DFT results

Calculations on tetragonal RhHf (space group P4/mmm) (in the TiRh lattice) with r2SCAN yield a density of states N(E) averaged over approximately E$_{F}$ ± 0.2 eV of 0.778 states/eV per atom, a mean Fermi velocity ⟨v$_{F}$⟩ of 5.453 10⁵ m/s, a G$_{VRH}$ of 68.98 GPa, an E$_{Hill}$ of 193.9 GPa, a stiffness matrix element C11 of 418.0 GPa and a stiffness matrix element C12 of 266.1 GPa. Calculations on tetragonal Nb-V-Pt compound Nb2VPt (space group P4_2/mmc, no. 131) (ferromagnetic order) with OFR2 yield a density of states N(E) averaged over approximately E$_{F}$ ± 0.4 eV of 1.012 states/eV per atom, a DOS spin polarization near E$_{F}$ of 10.87 % and a largest local spin magnetic moment μ$_{spin}$ of 0.625 Bohr magnetons. With HSE06, we obtain for orthorhombic Zn$_{6}$FeIr (space group Pmm2) (remark: not the ground state) a net spin moment of 0.34 Bohr magnetons per atom. Calculations on orthorhombic Al$_{4}$FeLa (space group Pmma) with PBEsol yield a cell volume per atom of 17.9 A^3/atom. Calculations on monoclinic AlIr$_{6}$Y$_{2}$ (space group C2/m) (in the Y$_{2}$Pt$_{6}$Al lattice) with PBEsol yield a calculated bandgap energy of 0.00 eV. Calculations on C8H4N2 (space group P21/c) (at 3 GPa) with HSE06+D3 yield a calculated bandgap energy of 3.86 eV. Calculations on rhombohedral BiTh (space group R$\bar{3}$m) (uniaxial strain ∥ [0001]: -2%) with PBEsol yield a softest optical mode frequency at q = 0 (negative if unstable) of 55.11 cm^-1. Calculations on a 2D slab of ordered NbSSe$_{0.5}$Te$_{0.5}$ with LDA yield a density of states N(E) averaged over approximately E$_{F}$ ± 0.2 eV of 0.802 states/eV per atom. With r2SCAN, we obtain for hexagonal GaRuU (space group P$\bar{6}$2m) (uniaxial strain ∥ [0001]: +0.75%) a density of states N(E) averaged over approximately E$_{F}$ ± 0.2 eV of 1.055 states/eV per atom, a DOS spin polarization near E$_{F}$ of 31.84 % and a largest local spin magnetic moment μ$_{spin}$ of 1.978 Bohr magnetons. Calculations on Ti2CoAl3 (space group R-3m) with SevenNet-l3i5 (machine-learned potential) (remark: without LO-TO splitting) yield a top zone-centre optical mode of 595 cm^-1. With evGW@r2SCAN, we obtain for orthorhombic ScYO$_{3}$ (space group Pmn2$_{1}$) a calculated minimum direct band gap of 4.496 eV. Calculations on CaLaIr3Rh (space group R-3m) with PBEsol yield a density of states N(E) averaged over approximately E$_{F}$ ± 0.4 eV of 0.808 states/eV per atom. Calculations on delafossite AgScO$_{2}$ with SevenNet-l3i5 (machine-learned potential) yield a bulk elastic modulus of 124 GPa. Calculations on Ca3Ag4In2 (space group C2/m) with PBEsol yield an E$_{form}$ of -0.34 eV per atom. With AK13, we obtain for Cd2Mn2SSe3 (space group P1) (-1.2% uniaxial strain along [001]) a reciprocal of the direction-averaged inverse hole effective mass of 0.749 mₑ and a largest local spin magnetic moment μ$_{spin}$ of 4.494 Bohr magnetons. With PBEsol, we obtain for rhombohedral Al$_{2}$Hf$_{5}$C$_{3}$ (space group R$\bar{3}$m) a density of states N(E) averaged over approximately E$_{F}$ ± 0.2 eV of 0.241 states/eV per atom. With PET-MAD-S 1.6 (machine-learned potential), we obtain for monoclinic ordered InTe$_{0.25}$S$_{0.75}$ (space group P2$_{1}$) an E$_{form}$ of -0.61 eV per atom. Calculations on β-V$_{2}$Mn$_{2}$O$_{7}$ ((001) biaxial strain, ε = -0.8%) with r2SCAN+rVV10 yield a largest local spin magnetic moment μ$_{spin}$ of 4.107 Bohr magnetons. In the lab, unstrained V2Mn2O7 (alpha, triclinic, P-1) shows an ordered moment of 5.19 μB (single crystal, for Mn, 4 K, single-crystal neutron diffraction refinement). With MACE-MPA-0 (machine-learned potential), we obtain for tetragonal CoPd$_{2}$Zr (space group P4/mmm) a G$_{VRH}$ of 83.54 GPa, an E$_{Hill}$ of 216.6 GPa, a stiffness matrix element C11 of 257.2 GPa, a stiffness matrix element C12 of 144.1 GPa, a stiffness matrix element C13 of 129.6 GPa and a stiffness matrix element C33 of 274.9 GPa. With r2SCAN, we obtain for LuCoAl2 (space group Cmcm) an E$_{form}$ of -0.52 eV per atom. Calculations on hexagonal PbHgLa (space group P6$_{3}$mc) with r2SCAN yield a cell volume per atom of 29.2 A^3/atom. With TM, we obtain for triclinic C$_{30}$H$_{36}$Br$_{2}$N$_{2}$O$_{4}$ (space group P$\bar{1}$) (remark: doubtful) a reciprocal of the direction-averaged inverse hole effective mass of 3.742 mₑ. Calculations on monoclinic Ag$_{5}$Sc (space group C2/m) ((010) biaxial strain, ε = +1%) with HSEsol yield a calculated bandgap energy of 0.00 eV. With PBEsol, we obtain for low-temperature monoclinic BiBaO$_{3}$ (space group P2$_{1}$/c) a ρ of 7.989 g/cm³, an average nearest-neighbor distance of 2.260 Å, a unit cell dimension a of 6.162 Å, a length of lattice vector b of 6.144 Å, a lattice parameter c of 10.60 Å and a β (conventional cell) of 125.2 deg. Measurements on BiBaO3 (orthorhombic) find a density of 7.88 g/cm³.